{"formula": "BaZrAs", "sg": "P4/nmm", "xc": "r2SCAN+rVV10", "rigidity modulus [GPa]": 14.6, "Young's modulus [GPa]": 37.1, "Poisson ratio": 0.27, "ρ_calc [g/cc]": 5.16, "bulk modulus B [GPa]": 20.8, "universal anisotropic index": 3.8}
{"formula": "zircon-type ThGeO4", "xc": "r²SCAN", "rigidity modulus [GPa]": 56.2, "Young's modulus [GPa]": 152, "Poisson ratio": 0.35, "ρ_calc [g/cc]": 7.09, "bulk modulus B [GPa]": 166, "universal anisotropic index": 2.7, "experiment": "density = 7.16 g/cm³ (zircon (β), X-ray density), bulk modulus = 184 GPa (zircon, 300 K, high-pressure powder x-ray diffraction)"}
{"formula": "CaY2Ni9", "sg": "R3m", "xc": "r²SCAN", "rigidity modulus [GPa]": 58.3, "Young's modulus [GPa]": 153, "Poisson ratio": 0.31, "ρ_calc [g/cc]": 7.33, "bulk modulus B [GPa]": 135, "universal anisotropic index": 0.23}
{"formula": "Ba6NiAg", "sg": "P-31c", "xc": "r²SCAN", "rigidity modulus [GPa]": 6.2, "Young's modulus [GPa]": 15.9, "Poisson ratio": 0.27, "ρ_calc [g/cc]": 3.94, "bulk modulus B [GPa]": 11.7, "universal anisotropic index": 0.61}
{"formula": "ordered ZrGe0.5Si0.5", "sg": "P21/m", "xc": "r²SCAN", "rigidity modulus [GPa]": 87.4, "Young's modulus [GPa]": 217, "Poisson ratio": 0.24, "ρ_calc [g/cc]": 6.45, "bulk modulus B [GPa]": 140, "universal anisotropic index": 0.46}
{"formula": "BaPt2In2", "sg": "I4/mmm", "xc": "r²SCAN", "rigidity modulus [GPa]": 20.6, "Young's modulus [GPa]": 57.1, "Poisson ratio": 0.39, "ρ_calc [g/cc]": 10.4, "bulk modulus B [GPa]": 82.8, "universal anisotropic index": 0.61}
{"formula": "GdCoSi", "sg": "P4/nmm", "xc": "r²SCAN", "rigidity modulus [GPa]": 64.3, "Young's modulus [GPa]": 156, "Poisson ratio": 0.22, "ρ_calc [g/cc]": 7.71, "bulk modulus B [GPa]": 90.2, "universal anisotropic index": 1.2}
{"formula": "Bi4As3Se", "sg": "Pm", "xc": "r2SCAN+rVV10", "rigidity modulus [GPa]": 17.1, "Young's modulus [GPa]": 45.7, "Poisson ratio": 0.34, "ρ_calc [g/cc]": 8.55, "bulk modulus B [GPa]": 45.3, "universal anisotropic index": 4.6}
{"formula": "Pd2Bi3", "sg": "R-3c", "xc": "r2SCAN+rVV10", "rigidity modulus [GPa]": 7.4, "Young's modulus [GPa]": 21.4, "Poisson ratio": 0.46, "ρ_calc [g/cc]": 11.1, "bulk modulus B [GPa]": 82.9, "universal anisotropic index": 6.6}
{"formula": "Mg2ZrIr", "sg": "F-43m", "xc": "r²SCAN", "rigidity modulus [GPa]": 38.5, "Young's modulus [GPa]": 104, "Poisson ratio": 0.35, "ρ_calc [g/cc]": 7.75, "bulk modulus B [GPa]": 117, "universal anisotropic index": 0.61}
{"formula": "Mn2Pt3Cu", "sg": "Pmmm", "xc": "r²SCAN", "rigidity modulus [GPa]": 84.4, "Young's modulus [GPa]": 221, "Poisson ratio": 0.31, "ρ_calc [g/cc]": 14.7, "bulk modulus B [GPa]": 190, "universal anisotropic index": 0.67}
{"formula": "Mg3Rh", "sg": "P63cm", "xc": "r²SCAN", "rigidity modulus [GPa]": 29.1, "Young's modulus [GPa]": 76.7, "Poisson ratio": 0.32, "ρ_calc [g/cc]": 3.96, "bulk modulus B [GPa]": 71.0, "universal anisotropic index": 0.19}